{"formula": "Sn4S5Se2Te", "sg": "P3m1, #156", "case": "uniaxial [11-20] strain of -2.25%, laterally clamped", "xc": "HSE06+D3(BJ)", "calculated band gap [eV]": 0.0}
{"formula": "Rh5Co", "sg": "P-3m1", "xc": "DFT-HSE06", "calculated band gap [eV]": 0.0}
{"formula": "C13H17F2N5O2Pt", "sg": "P-1, #2", "xc": "rVV10", "calculated band gap [eV]": 1.3}
{"formula": "C18H10F2N2O4", "sg": "P21/c", "case": "at 2 GPa", "xc": "HSE06+D3(BJ)", "calculated band gap [eV]": 0.2}
{"formula": "Ag3Pt6Rh", "sg": "P3m1, #156", "xc": "HSE12", "calculated band gap [eV]": 0.0}
{"formula": "Sn4CuPd2", "sg": "R-3m, #166", "case": "biaxial ε∥ = +2%, (11-20) plane", "xc": "r²SCAN+SOC", "calculated band gap [eV]": 0.0}
{"formula": "MgNa2SiSe4", "sg": "I-42m", "case": "on the lattice of MgAg2SiSe4", "xc": "mBEEF", "calculated band gap [eV]": 2.7}
{"formula": "ZnCd2Se3", "sg": "P3m1, #156", "xc": "DFT-PBEsol", "calculated band gap [eV]": 0.5, "measured": "ZnCd2Se3 (alloy, P63mc): band gap 1.99 eV (295 K, photoluminescence)"}
{"formula": "Au2BiLuBa2Te6", "sg": "C2/m, #12", "xc": "DFT (LDA)", "calculated band gap [eV]": 0.6}
{"formula": "ordered W0.5Mo0.5N", "sg": "P-6m2, #187", "xc": "DFT-HSE06", "calculated band gap [eV]": 0.0}
{"formula": "CuPd2Pt3", "sg": "P-3m1, #164", "case": "under an applied pressure of 3 GPa", "xc": "vdW-DF3-opt2", "calculated band gap [eV]": 0.0}
{"formula": "CdLi2STe", "sg": "P3m1, #156", "case": "+4.5% biaxial strain parallel to (0001), zero out-of-plane strain", "xc": "DD-RSH-CAM", "calculated band gap [eV]": 2.6}
{"formula": "Rh12Mn2WCr", "sg": "I4/mmm, #139", "xc": "DFT-r2SCAN", "calculated band gap [eV]": 0.0}
{"formula": "GaAg2CoSc4", "sg": "R-3m, #166", "xc": "DFT-HSE06", "calculated band gap [eV]": 0.0}
{"formula": "CaPbSeO6", "sg": "P312", "xc": "DFT-HSE06", "calculated band gap [eV]": 3.3}
{"formula": "SnCdCu2Te4", "sg": "P1, #1", "xc": "r²SCAN+SOC", "calculated band gap [eV]": 0.0}
{"formula": "HfTa4C3N", "sg": "Cm", "case": "+1% uniaxial strain along [100], other dimensions held", "xc": "DFT-PBEsol", "calculated band gap [eV]": 0.0}
{"formula": "Zr2SOH2Br2", "sg": "Pm, #6", "xc": "DD-r²SCANH", "calculated band gap [eV]": 3.6}
{"formula": "Mn2Sr2OSe2F2", "sg": "I4/mmm, #139", "case": "FM spin arrangement", "xc": "DFT-r2SCAN", "calculated band gap [eV]": 0.8}
{"formula": "ScYNa2Te4", "sg": "P2/m, #10", "xc": "B1WC", "calculated band gap [eV]": 1.6}
{"formula": "C22H32S4", "sg": "P-1, #2", "xc": "HSE06+D3(BJ)", "calculated band gap [eV]": 2.7}
{"formula": "WFeS2Se2", "sg": "C2/m, #12", "case": "lattice fixed to that of SnWS2Se2", "xc": "r²SCAN+rVV10", "calculated band gap [eV]": 0.0}
{"formula": "GaBSi4P2", "sg": "I-4", "xc": "HSE12", "calculated band gap [eV]": 1.1}
{"formula": "In6Ca2SiGe", "sg": "Amm2, #38", "xc": "optB88-vdW", "calculated band gap [eV]": 0.0}